DFT results

Task: estimate the GW (G₀W₀@PBE) result for zinc-blende GaAs (space group F-43m) (+3% biaxial strain in the (111) plane, other dimensions held) (remark: doubtful: the gap is so narrow that the bands may be crossed or inverted).
Answer: computed band gap 0.1 eV
Experimentally, unstrained GaAs (zincblende, F-43m) has a band gap of 1.4 eV.

Task: estimate the GW (G₀W₀@PBE) result for AlB₂N₃ (space group I-4m2, no. 119) ((100) in-plane biaxial strain of +1%).
Answer: computed band gap 4.5 eV

Q: What does LAK give for platinum?
A: The computed band gap is 0.0 eV.
Experiment gives Pt (Fm-3m) a band gap of 0 eV (a metal, no gap).

Task: estimate the DFT-PBE result for Hf₃SiN₄ (space group Pm-3m, no. 221).
Answer: computed band gap 0.0 eV

Task: estimate the DFT-PBE result for strontium nitride chloride (space group R-3m, no. 166).
Answer: computed band gap 1.9 eV

Task: estimate the HSEsol result for B₂NP (space group Amm2, no. 38) (-1.5% uniaxial strain parallel to [100]).
Answer: computed band gap 0.9 eV

Task: estimate the HSE06@PBE result for B1 strontium telluride ((001) in-plane biaxial strain of +0.8%).
Answer: computed band gap 2.4 eV
In experiments on unstrained SrTe (Fm-3m), the smallest direct gap is 3.6 eV (optical spectroscopy).

Task: estimate the GW (G₀W₀@PBE) result for ordered Sc₀.₅Al₀.₅N (space group P-4m2, no. 115) (-2.4% biaxial strain in (001), no Poisson relaxation) (remark: doubtful: the pseudopotential, basis or grid may have caused an error).
Answer: computed band gap 3.2 eV

Q: What does DFT-PBEsol give for zinc germanium nitride (space group R-3m, no. 166) ((0001) in-plane biaxial strain of -3.6%)?
A: The computed band gap is 1.0 eV.
Measurements on ZnGeN2 (Pna21) find a band gap of 3.4 eV (vapor-liquid-solid grown, photoluminescence).

Task: estimate the PBE0@PBE result for alpha-calcium fluoride.
Answer: computed band gap 10.3 eV
In the lab, it shows a band gap of 11.8 eV.

Task: estimate the DFT (LDA) result for IrNi (space group P-3m1).
Answer: computed band gap 0.0 eV

Q: What does revPBE give for K2PdC2 (space group P-3m1)?
A: The computed band gap is 1.5 eV.
Experiment gives it an optical gap of 2.55 eV (at the absorption edge's inflection point, at an unstated temperature, by diffuse reflectance, on a powder).

Q: What does vdW-DF give for MoRuN (space group P4/nmm, no. 129) (with the lattice vectors of TaRuN)?
A: The computed band gap is 0.0 eV.

Q: What does GW (G₀W₀@PBE) give for 3C-silicon carbide (ε = +2% along [110], all other strain components zero)?
A: The computed band gap is 2.1 eV.
In experiments on unstrained SiC (β (cubic, diamond-type), F-43m), the band gap is 2.2 eV.

Task: estimate the HSE06@PBE result for ordered Ge₀.₅Si₀.₅C (space group R3m, no. 160) ((11-20) in-plane biaxial strain of -3.6%).
Answer: computed band gap 0.9 eV

Q: What does PBE0 give for ScGaAl₂N₄ (space group P4mm, no. 99)?
A: The computed band gap is 2.6 eV.

Task: estimate the PBEsol0 result for rubidium azide (space group P4/mmm, no. 123).
Answer: computed band gap 5.7 eV

Task: estimate the DFT-PBEsol result for TiZr₂N₃ (space group P-3m1, no. 164).
Answer: computed band gap 0.0 eV

Task: estimate the DFT-PBEsol result for alpha-titanium (under an applied pressure of 9 GPa).
Answer: computed band gap 0.0 eV
Experiment gives Ti (P63/mmc) at ambient pressure a band gap of 0 eV (a metal, no gap).

Task: estimate the AM05 result for BAl2AsSb2 (space group I-4m2).
Answer: computed band gap 0.2 eV

Task: estimate the hybrid DFT (HSE06) result for rhombohedral BTO (-3% uniaxial strain parallel to [0001]).
Answer: computed band gap 3.5 eV
In experiments on BaTiO3 (P4mm), the band gap is 3.3 eV (n-type).

Q: What does PBEsol0 give for rubidium sulfide (space group Fm-3m, no. 225) (with the lattice vectors of Rb₂Se)?
A: The computed band gap is 3.3 eV.

Q: What does SCAN give for BeZnS2 (space group P-4m2) (-2.4% uniaxial strain along [001])?
A: The computed band gap is 3.5 eV.

Task: estimate the DFT (r2SCAN) result for half-Heusler ScAuSn (space group F-43m) (at 1 GPa).
Answer: computed band gap 0.2 eV